tetragonal NTiV₂ (P4/nmm, #129) by r²SCAN+SOC -> average volume per atom 11.6 Å³/atom
rhombohedral BaNiF₆ (barium hexafluoronickelate(IV)) (R-3m, #166), +1.5% (0001) biaxial strain by PBEsol -> average volume per atom 13.7 Å³/atom
monoclinic Se₄TeZr (C2/m, #12), -3% (100) biaxial strain by HSE06+D3 -> average volume per atom 25.9 Å³/atom
N-niobium pentoxide (C2/m, #12), -1% (001) biaxial strain by CHGNet 0.3.0 (machine-learned potential) -> average volume per atom 14.6 Å³/atom [measured: unstrained Nb2O5 (C2/c): volume = 11.91 Å³/atom (diffraction)]
chalcostibite copper antimony disulfide by r²SCAN -> average volume per atom 20.9 Å³/atom [measured: volume = 20.70 Å³/atom (diffraction)]
cubic Cr₄GaSe₄Te₄ (F-43m, #216) by PBEsol -> average volume per atom 21.0 Å³/atom
Co3Ni4 (C2/m) by r²SCAN -> average volume per atom 10.6 Å³/atom
monoclinic Br₆C₄ (C2/m, #12) by MACE-MPA-0+D3(BJ) (machine-learned potential) (remark: doubtful: it relaxed to a cell whose proportions differ from the given one's by over 8%) -> average volume per atom 34.3 Å³/atom
tetragonal B₄C₂CoIr₃La₂ (P4₂/mcm, #132) by r²SCAN -> average volume per atom 12.8 Å³/atom
rhombohedral Nb₂O₈Pb₃ (R-3m, #166) by PBEsol -> average volume per atom 15.9 Å³/atom
orthorhombic ordered W₀.₅Mo₀.₅O₃ (Cmmm, #65) by MACE-MPA-0 (machine-learned potential) -> average volume per atom 15.6 Å³/atom
Sr4Cu6AlGa (Fmm2) by r²SCAN -> average volume per atom 23.2 Å³/atom
tetragonal F₆K₃Sc (I4/m, #87) by HSE06 -> average volume per atom 17.7 Å³/atom
tetragonal ZrGeO₄ (zirconium germanate) (P4/nbm, #125), +2% (001) biaxial strain by r²SCAN -> average volume per atom 10.6 Å³/atom [measured: unstrained ZrGeO4 (I41/a): volume = 10.41 Å³/atom (diffraction)]
orthorhombic CrNi₆W (Pmm2, #25), +2% uniaxial strain parallel to [010] by PBEsol -> average volume per atom 11.1 Å³/atom
rhombohedral CdIn₄P₄Se (R3m, #160) by r²SCAN -> average volume per atom 26.3 Å³/atom